r2SCAN meta-GGA run on Sb2S3, sheet, -0.8% uniaxial strain along a shortest lattice vector finished: transverse in-plane strain ε_trans = 0.571 %
OFR2 run on tetragonal KHg₄Bi₃ in No. 123, -1.5% isotropic strain within the (001) plane finished: calculated band gap = 0.00 eV
r2SCAN meta-GGA run on Ni2In-type BaF₂, pressurized to 4 GPa finished: calculated E_g (direct) = 6.704 eV; vs expt.: BaF2 (Fm-3m) at ambient pressure: smallest direct gap 11.0 eV (far-UV reflectance)
mBEEF run on rhombohedral Sr₂OsRhO₆ in No. 148 finished: largest single-site spin moment (m_max) = 1.889 μ_B
HSE06 hybrid DFT run on monoclinic ordered Ba₀.₅Sr₀.₅AlF₅ in No. 5, using the BaSrGa₂F₁₀ cell parameters finished: calculated band gap = 8.70 eV
rev-vdW-DF2 run on tetragonal Zr₄NiGa in No. 124, pressurized to 12 GPa finished: calculated band gap = 0.00 eV
DFT-LDA run on Ga7AlTe8 in P3m1 finished: calculated band gap = 0.27 eV
DFT (PBEsol) run on trigonal Pt₂Ge₃ in No. 164 finished: ρ = 11.49 g/cm^3, mean NN distance = 2.560 Å, a = 4.123 Å, lattice parameter c = 5.968 Å, average distance from the Ge site to its first coordination shell = 2.860 Å
HSE06 hybrid DFT run on KAg3ZrSe2S2 in Cmm2, +2% biaxial strain in the (001) plane finished: m_e* = 0.33 m₀
HSE06 hybrid DFT run on YLi2Sn2 in P4/nmm finished: enthalpy of formation = -0.50 eV per atom
HSE06 hybrid DFT run on monoclinic HfZr₂VN₄ in No. 5, AFM stacking of FM (110) layers finished: calculated band gap = 0.00 eV
r2SCAN meta-GGA run on rhombohedral Mg₂LaTaO₆ in No. 148, pressurized to 10 GPa finished: a = 5.477 Å, lattice parameter c = 14.04 Å, ρ = 6.346 g/cm^3, mean NN distance = 2.007 Å, shortest center-to-vertex distance in the La coordination polyhedron = 2.371 Å, longest La–neighbour distance in the first coordination sphere = 2.371 Å
SevenNet-l3i5 (machine-learned potential) run on tetragonal Sr₂ScPt₄Ga₃ in No. 115 finished: shear modulus (VRH average) = 18.90 GPa, modulus of elasticity (Hill average) = 53.16 GPa, elastic stiffness c11 = 110.9 GPa, elastic stiffness c12 = 73.23 GPa, elastic stiffness c13 = 91.06 GPa, elastic stiffness c33 = 138.8 GPa
vdW-DF-cx run on tetragonal Nb₅V₂ in No. 139, -3.6% isotropic strain within the (001) plane (remark: doubtful: the average over energy may be far from the value at the Fermi level itself, and can even change the other way) finished: electronic density of states near the Fermi level (within about 0.2 eV) = 1.465 states/eV per atom
DFT (PBEsol) run on Mo3Si5Ge in C2 finished: enthalpy of formation = -0.50 eV per atom
DFT-LDA run on orthorhombic PdNiCuIn in No. 47 finished: average volume per atom = 13.4 A^3/atom
HSE06 hybrid DFT run on trigonal Sb₃AlN₂As₂ in No. 156 (remark: without LO-TO splitting) finished: highest phonon wavenumber at q = 0 (without LO–TO splitting) = 738 cm^-1
optPBE-vdW run on Zn5SeTe4 in I-4 finished: m_e* = 0.07 m₀
DFT (PBEsol) run on tetragonal Y₂Cu₂In in No. 127 finished: a = 7.388 Å, lattice parameter c = 3.739 Å, ρ = 6.830 g/cm^3, mean NN distance = 2.736 Å
HSE12s run on tetragonal Sr₃Ga in No. 123 finished: bulk modulus K = 17 GPa
DFT (PBEsol) run on orthorhombic LaFeO₃ in No. 74, +1.6% isotropic strain within the (001) plane finished: electronic density of states near the Fermi level (within about 0.2 eV) = 0.546 states/eV per atom, near-E_F spin polarization = -62.61 %, largest single-site spin moment (m_max) = 2.527 μ_B; vs expt.: unstrained LaFeO3 (orthorhombic perovskite, Pnma): ordered moment 4.6 μB (for Fe)
r2SCAN meta-GGA run on trigonal ordered Sn₀.₅Ge₀.₄₃₇₅Si₀.₀₆₂₅ in No. 156, (112̄0) in-plane biaxial strain of +1.5%, no out-of-plane cell relaxation finished: electronic density of states near the Fermi level (within about 0.4 eV) = 0.119 states/eV per atom, strain energy per atom = 4.747 meV atom⁻¹, average in-plane normal stress (+ tensile, − compressive) = 1.857 GPa
HSE06 hybrid DFT run on tetragonal Ca₂ZrO₂Se₂ in No. 139 finished: average volume per atom = 19.1 A^3/atom
DFT (PBEsol) run on cubic Tl₂SnF₆ in No. 225 finished: min. optical phonon freq. at Γ (imag. as negative) = -49.78 cm^-1